First-principles data

## silica (SiO2) [P6_422, no. 181], -1.6% equibiaxial strain in (0001)
non-SCC DFTB (tight binding) results
mean atomic volume: 12.9 Å3/atom
observed: unstrained SiO2 (P6222): volume = 13.23 Å³/atom (diffraction)

## BaZrPt4 [F-43m]
PBEsol results
mean atomic volume: 18.8 Å3/atom

## Ag3Se2TaTe2 [Cmm2, no. 35]
PET-OMat-S (machine-learned potential) results
mean atomic volume: 32.3 Å3/atom

## CoNiRu2 [Pmm2, no. 25]
WC results
N(E) within ~0.2 eV of EF: 1.262 states/eV per atom
average Fermi velocity: 2.698 10⁵ m/s
spin polarization near the Fermi level: -7.85 %
largest on-site spin moment: 1.218 Bohr magnetons

## zincblende chromium antimonide
MS2 results
N(E) within ~0.4 eV of EF: 0.461 states/eV per atom
spin polarization near the Fermi level: 99.25 %
largest on-site spin moment: 3.518 Bohr magnetons
observed: CrSb (hexagonal, P63/mmc): ordered moment = 2.7 μB (for Cr, neutron diffraction)

## Na2Zn2O3 [P21/c], -3.6% biaxial strain in the (100) plane
PBEsol results
hole eff. mass (directional harmonic avg.): 0.694 m0
E_strained − E_unstrained: 13.56 meV per atom
mean in-plane normal stress in the tension-positive convention: -4.117 GPa

## Al3LuO6 [R3, no. 146], (11-20) biaxial strain, ε∥ = +2.25%, ε⊥ = 0
PBE results
CBM effective mass: 0.35 m0

## W3MoO12 [P4mm], -1.6% biaxial strain in the (001) plane
PET-OMat-S (machine-learned potential) results
E_strained − E_unstrained: 10.33 meV per atom
mean in-plane normal stress in the tension-positive convention: -7.207 GPa

## AsGa3InSb3 [Cm, no. 8]
PBEsol results
mean atomic volume: 28.4 Å3/atom

## Ag3AuSn4 [C2/m, no. 12]
PET-OMat-S (machine-learned potential) results
remark: doubtful: it relaxed to a cell whose proportions differ from the given one's by over 8%
arithmetic mean of the Voigt and Reuss shear moduli: 15.29 GPa
E_VRH: 42.21 GPa
Poisson's ratio (Hill): 0.380
polycrystalline longitudinal sound velocity: 3.029 km/s
shear sound speed (polycrystalline): 1.332 km/s
ΘD (elastic): 155.2 K

## Hf2N5Nb2Zr [Imm2, no. 44]
r2SCAN results
N(E) within ~0.2 eV of EF: 0.385 states/eV per atom

## Fe2Ni2Pd3Rh [Pmmm, no. 47]
LDA results
mean atomic volume: 12.4 Å3/atom

## F2O3VW [Cmcm, no. 63]
PBE+U results
mean atomic volume: 13.8 Å3/atom

## Nb2SSe2Te [P3m1], P3m1 order with 8% unlike pairs
LDA results
N(E) within ~0.4 eV of EF: 0.786 states/eV per atom

## ordered Sn0.1Ge0.7Si0.2 [R3m, no. 160]
vdW-DF results
remark: doubtful: it includes the strain energy of another functional's geometry
heat of formation: 0.08 eV/atom

## AuGeLu [P6_3mc, no. 186], -0.5% [0001] uniaxial strain
PBE results
mean atomic volume: 20.4 Å3/atom
observed: unstrained AuGeLu (P63mc): volume = 19.68 Å³/atom (diffraction)

## paraelectric lithium niobate
PBEsol results
computed band gap: 2.56 eV
observed: LiNbO3 (R3c): optical gap = 3.81 eV (optical absorption)

## cubic strontium stannate, at p = 2.5 GPa
PBEsol results
mean atomic volume: 13.1 Å3/atom
observed: SrSnO3 (Pnma) at ambient pressure: volume = 13.13 Å³/atom (diffraction)

## MoSSe, two-dimensional crystal, strained -1% along both in-plane axes
Stillinger-Weber (force field) results
remark: without LO-TO splitting
highest Γ-point phonon frequency: 480 cm^-1

## tetragonal barium peroxide
HSE06@PBE results
computed band gap: 3.90 eV

## NTaW [P3m1, no. 156]
PBEsol results
N(E) within ~0.2 eV of EF: 0.580 states/eV per atom
average Fermi velocity: 6.253 10⁵ m/s

## Mo3ReS8 [Pmm2, no. 25], -0.8% equibiaxial strain in (010)
rev-vdW-DF2 results
mean atomic volume: 17.5 Å3/atom

## silver oxide (Ag2O) [P-3m1, no. 164], using the Ag2F cell parameters
PBE results
bulk modulus B: 52 GPa

## FeGeO4Rb [Pnma, no. 62]
PBE+U results
heat of formation: -1.99 eV/atom

## Li2Nb3S6Te [Amm2, no. 38]
PBEsol results
heat of formation: -1.18 eV/atom

## Ga8P5Bi2Sb [R3m]
PET-OMAD-S (machine-learned potential) results
mean atomic volume: 23.6 Å3/atom

## ordered W0.5Mo0.5S2, two-dimensional crystal, -1.5% in-plane uniaxial strain perpendicular to the shortest lattice vector
GFN1-xTB (tight binding) results
E_strained − E_unstrained: 2.075 meV per atom
2D uniaxial stress σ (positive in tension): -1.494 N/m

## Li8NbO6 [R-3]
PET-OMat-S (machine-learned potential) results
arithmetic mean of the Voigt and Reuss shear moduli: 41.16 GPa
E_VRH: 108.4 GPa
elastic stiffness constant C11: 162.8 GPa
elastic stiffness constant C12: 82.33 GPa
elastic stiffness constant C13: 58.22 GPa
elastic stiffness constant C33: 167.5 GPa

## rutile-type ruthenium dioxide, +0.5% [001] uniaxial strain
PBE results
N(E) within ~0.2 eV of EF: 0.543 states/eV per atom

## silicon diselenide (SiSe2), two-dimensional crystal
HSEsol results
ionization potential (IP): 6.23 eV

## Mo2Ta2W [I4mm, no. 107]
PBEsol results
a-axis lattice constant: 3.179 Å
length of lattice vector c: 15.97 Å
calculated density: 15.17 g/cm^3
avg. NN distance rNN: 2.731 Å
shortest bond length from W to its first coordination sphere: 2.704 Å
maximum first-shell bond length around tungsten: 3.248 Å

## Sr2CdCr2O7 [C2/c]
PBE+U results
magnetization M: 0.33 μB per atom